Experiment gives BaO (Fm-3m) a band gap of 3.95 eV. Calculations on barium oxide (P6<sub>3</sub>mc, No. 186) with EV93 yield a computed E<sub>gap</sub> of 2.96 eV.
With MS-PBEl, we obtain for VNb<sub>2</sub>Zr<sub>2</sub>N<sub>5</sub> (P3m1, No. 156) (at the lattice parameters of Ta<sub>2</sub>Nb<sub>2</sub>VN<sub>5</sub>) a computed E<sub>gap</sub> of 0.00 eV.
Calculations on GaSnAgF<sub>6</sub> (P3, No. 143) (-1.5% isotropic strain within the (0001) plane) with PBEsol yield a lowest zone-center optical phonon frequency (negative if imaginary) of 72.79 cm⁻¹, an ε<sub>∞</sub> (isotropic average) of 3.247, a direction-averaged n(0) of 1.802 and an optical birefringence (extraordinary minus ordinary) of -0.098.
With r2SCAN, we obtain for AlGa<sub>5</sub>N<sub>6</sub> (P3m1, No. 156) an atomic volume of 11.2 Å³ per atom.
In the lab, Ca2Pb (Pnma) shows a band gap of 0.46 eV (temperature dependence of resistivity). With M08-SO, we obtain for dicalcium plumbide (Fm-3m, No. 225) a computed E<sub>g</sub> (direct) of 2.945 eV.
With PBEsol, we obtain for wurtzite magnesium selenide (uniaxially strained by +2.25% along [1-100]) an atomic volume of 26.3 Å³ per atom.
With PBEsol, we obtain for MnHf<sub>2</sub> (I4/mmm, No. 139) a bulk elastic modulus of 137 GPa.
Calculations on NiPtTi<sub>2</sub>Ge<sub>2</sub> (R3m, No. 160) with r2SCAN (remark: without LO-TO splitting) yield a top zone-centre optical mode of 299 cm⁻¹.
Calculations on PbNiCu<sub>2</sub>O<sub>4</sub> (P2/m, No. 10) with PET-OMat-S (machine-learned potential) (remark: not the ground state) yield a G<sub>Hill</sub> of 44.25 GPa, a Young's modulus (Voigt–Reuss–Hill average) of 116.3 GPa, a Voigt-Reuss-Hill Poisson ratio ν<sub>VRH</sub> of 0.314, a longitudinal acoustic velocity (polycrystalline average) of 4.835 km s⁻¹, a S-wave velocity of the polycrystalline material of 2.518 km s⁻¹ and a Debye temperature Θ<sub>D</sub> from the average sound velocity of 351.5 K.
Calculations on BiZnCu (Cmcm, No. 63) with rVV10 (remark: without LO-TO splitting) yield a top zone-centre optical mode of 208 cm⁻¹.
Experimentally, In0.5Al0.5N (alloy, wurtzite, P63mc) has an optical gap of 2.56 eV (film, sputtered on sapphire, degenerate n-type 10^20-10^21 cm-3, Burstein-Moss shifted). Calculations on ordered In<sub>0.5</sub>Al<sub>0.5</sub>N (P-4m2, No. 115) (pressure: 1.5 GPa) with GW (G₀W₀@PBE) yield a computed E<sub>g</sub> (direct) of 2.151 eV.
With LDA, we obtain for YAu2Mg2 (I4/mmm) (on the lattice of YAu2Al2) a mean density of states in a window of roughly ±0.2 eV centred on E<sub>F</sub> of 0.527 states/eV per atom.
With vdW-DF-cx, we obtain for W<sub>4</sub>S<sub>6</sub>TeSe (Cm, No. 8) a computed E<sub>gap</sub> of 1.05 eV.
Calculations on Mg<sub>3</sub>Ba<sub>3</sub>SbAs<sub>2</sub>H<sub>3</sub> (R3, No. 146) with r2SCAN yield a static dielectric constant κ of 14.3.
With HSE06, we obtain for BiSeO (I4/mmm, No. 139) (uniaxially strained by -1% along [001]) a computed E<sub>g</sub> (direct) of 1.325 eV.
Calculations on SnGeSi<sub>2</sub>O<sub>8</sub> (P2/m, No. 10) with PBEsol yield a static dielectric constant κ of 12.4.